fluorite-type PtAl₂ by DFT (PBE) -> DOS near E_F (about ±0.2 eV) 0.392 states/eV per atom, average Fermi velocity 9.926 10⁵ m/s
W₂GeSi in #187 by DFT (PBE) -> DOS near E_F (about ±0.2 eV) 0.331 states/eV per atom, average Fermi velocity 4.435 10⁵ m/s
hcp Cd by DFT (PBEsol) (remark: without LO-TO splitting) -> ω_max(Γ) 97 cm⁻¹
Ti₂CSn MAX phase in #194, [0001] axis strained uniaxially by +2% by PET-OMat-S (machine-learned potential) -> average volume per atom 15.2 Å³/atom
GaAlN₂ in #160, pressure: 4.5 GPa by DFT (PBEsol) -> softest optical mode frequency at q = 0 (negative if unstable) 174.3 cm⁻¹, Tr(κ_L)/3 at room temperature 162.1 W/(m K), κ_lat ⊥ c at room temperature 182.3 W/(m K), c-axis lattice thermal conductivity at room temperature 121.5 W/(m K), average lattice thermal conductivity of the isotopically pure crystal at room temperature 178.4 W/(m K)
B₂PSb in #115 by PET-OMat-S (machine-learned potential) -> average volume per atom 14.8 Å³/atom
CdZnS₂ in #160 by DFT (PBEsol) -> C33 124.3 GPa, C44 20.30 GPa, ν_H 0.347, polycrystalline P-wave velocity 4.659 km/s, S-wave velocity of the polycrystalline material 2.257 km/s, elastic Debye temperature θ_D 270.2 K
δ-TiN, [110] axis strained uniaxially by -1.2% by DFT (PBEsol) -> average volume per atom 9.2 Å³/atom; vs measured: unstrained TiN (Fm-3m): volume 9.49 Å³/atom (diffraction)
omega-phase Ti by LAK (remark: doubtful: the average over energy may be far from the value at the Fermi level itself, and can even change the other way) -> DOS near E_F (about ±0.2 eV) 0.681 states/eV per atom
tetragonal TiH₂ by PET-OMat-S (machine-learned potential) -> enthalpy of formation -0.51 eV atom⁻¹; vs measured: formation enthalpy -144.3 kJ/mol (298.15 K)
rock-salt NaBr, pressure: 1 GPa by DFT (PBEsol) -> average volume per atom 24.8 Å³/atom; vs measured: NaBr (Fm-3m) at ambient pressure: volume 26.65 Å³/atom (305 K, diffraction)
c-BAs, +2.4% [001] uniaxial strain, lateral dimensions fixed by DFT-LDA -> strain energy E_s 6.702 meV/atom, stress along the uniaxial loading direction (positive for tension) 6.695 GPa
zinc-blende GaAs, under biaxial strain of -4.5% in the (001) plane, other dimensions fixed by Tersoff (force field) -> strain energy E_s 55.07 meV/atom, mean in-plane normal stress in the tension-positive convention -9.615 GPa
zinc-blende InP in #216, [111] axis strained uniaxially by +2% by hybrid DFT (HSE06) -> calculated lowest direct band-gap energy E_dir 1.191 eV; vs measured: unstrained InP (cubic (-43m), F-43m): band gap 1.35 eV
α-Zr in #194, pressure: 3 GPa by DFT (PBE) -> softest optical mode frequency at q = 0 (negative if unstable) 68.88 cm⁻¹
TaAu₃ in #225 by EAM (force field) (remark: doubtful: the cell and its end members may not have kept one structure) -> ΔE_mix vs. Im-3m Ta and Im-3m Au 343.7 meV/atom
C15 CaPt₂ by DFT (r2SCAN) -> electron-phonon coupling constant λ 0.543, electron mean free path at room temperature 4.879 nm
InGa₂N₃ in #156 by DFT (PBEsol) -> elastic Debye temperature θ_D 500.1 K
alpha-Sn, under biaxial strain of +1% in the (001) plane, other dimensions fixed by DFT (PBEsol) -> DOS near E_F (about ±0.2 eV) 0.078 states/eV per atom
TiAgAl2 in I-4m2 by EAM (force field) -> shear modulus (VRH average) 20.31 GPa, Hill Young's modulus E_H 56.26 GPa, C11 97.51 GPa, C12 76.05 GPa, C13 72.95 GPa, C33 96.02 GPa
IrCuAl₂ in #123 by PET-OMat-S (machine-learned potential) -> average volume per atom 13.5 Å³/atom
ZrNbMoC2 in R3m by PET-OMat-S (machine-learned potential) -> shear modulus (VRH average) 105.1 GPa, Hill Young's modulus E_H 269.6 GPa, C11 392.6 GPa, C12 101.2 GPa, C13 130.2 GPa, C33 352.4 GPa
YGa₂ in #191, biaxial ε_∥ = +2.4%, (0001) plane by DFT (PBEsol) -> ab-plane ρ × λ 14.05 10⁻¹⁶ Ω m², (ρλ)_c 10.92 10⁻¹⁶ Ω m², strain energy E_s 9.411 meV/atom, mean in-plane normal stress in the tension-positive convention 1.239 GPa
HfNbN in #129 by DFT (PBE) -> calculated energy gap 0.00 eV